alpha-GeSe, based on the r²SCAN-rVV10 crystal structure
functional: G0W0@r2SCAN
calculated least direct gap: 1.54 eV
measured: smallest direct gap 1.15 eV (single crystal, room-temperature absorption)

skutterudite PrRu4P12
functional: MS2
bulk modulus: 177 GPa
measured: bulk modulus 207 GPa (give or take 12, at room temperature, by x-ray diffraction under pressure, on a powder)

orthorhombic YFeO$_{3}$ (Pnma)
functional: hybrid DFT (HSE06)
remark: of the electrons alone, at long wavelengths
refractive index: 2.23
birefringence: 0.0506
measured: size of the birefringence 0.034 (single crystal, n_a - n_b, light along c, wavelengths 1100-1800 nm; later compensator data somewhat smaller, polarization rotation spectrum)

rock-salt CrN (Fm-3m), on the r2SCAN structure
functional: PBEsol with its own U and V
spin moment of Cr: 2.55 μB
measured: ordered moment 2.4 μB (for Cr, in the orthorhombic phase below the Néel point, by neutron diffraction)

theta-Fe$_{4}$Al$_{13}$
functional: vdW-DF2
net moment: 0.00 μB/atom

Cl1 Cr1 O1 (Pmmn)
functional: rev-vdW-DF2
spin moment of Cr: 2.35 μB

Ir2 S3 (Pbcn)
functional: B3LYP
volume: 16.4 Å³/atom

Pd2In3 (P-3m1)
functional: PET-OMat (a learned potential that was trained on PBE), at its own relaxed structure and not DFT's
volume: 20.8 Å³/atom

cubic diamond (C)
functional: B3LYP
volume: 5.7 Å³/atom
measured: volume 5.67 Å³/atom (303 K, diffraction)

Cd1 Cu1 O6 Se2 (P2$_{1}$/c), r²SCAN-relaxed geometry
functional: hybrid DFT (HSE06)
calculated least direct gap: 4.02 eV

N8 Si5 Sr2 (Pmn2$_{1}$)
functional: PBE0
energy of formation: -1.27 eV/atom

B6 O1 (R-3m)
functional: r2SCAN0
calculated band gap: 3.66 eV

Cr1 P4 (C2/c)
functional: DFT (r2SCAN)
energy of formation: -0.32 eV/atom

Ba2Cu3O4Cl2 (I4/mmm)
functional: vdW-DF2
net moment: 0.07 μB/atom

Na2 O7 W2 (Cmce)
functional: DFT (r2SCAN)
lattice constant a: 7.214 Å
lattice constant b: 11.878 Å
lattice constant c: 14.734 Å
measured: a = 7.216, b = 11.899, c = 14.716 Å (diffraction, on the paper's own axes)

tetragonal Cr$_{5}$Si$_{3}$
functional: r2SCAN+D4
energy of formation: -0.22 eV/atom
measured: formation enthalpy -64 kcal/mol (298 K)

monoclinic CaSi$_{2}$O$_{5}$
functional: vdW-DF2
elastic constant C33: 329 GPa
elastic constant C44: 25.7 GPa
elastic constant C66: 83.0 GPa

c-Zr$_{3}$N$_{4}$ (I-43d)
functional: HSEsol
energy of formation: -1.77 eV/atom

cubic Nb$_{3}$Sn
functional: PBE+D3
elastic constant C33: 241 GPa
elastic constant C44: 34.3 GPa
elastic constant C66: 34.3 GPa
measured: C44 39.6 GPa (single crystal, 300 K, 24.5 at.% Sn, ultrasonic)

α-Mn$_{3}$O$_{4}$
functional: MS2
energy of formation: -1.87 eV/atom
measured: formation enthalpy -1384.5 kJ/mol (hausmannite, 298.15 K)

BaSO4 (Pnma)
functional: PET-OMat (a learned potential that was trained on PBE), at its own relaxed structure and not DFT's
volume: 15.2 Å³/atom
measured: volume 14.45 Å³/atom (diffraction)

Ba1 F4 Fe1 (Cmc2$_{1}$)
functional: revPBE
remark: in its own antiferromagnetic order
net moment: 0.00 μB/atom

Co3 O4 (Fd-3m)
functional: DFT (r2SCAN)
remark: the highest polar mode's
TO phonon at Γ: 653 cm⁻¹

A7 Sb
functional: BEEF-vdW, Reuss's bound, as under hydrostatic pressure
bulk modulus: 18 GPa
measured: bulk modulus 38.2 GPa (rhombohedral)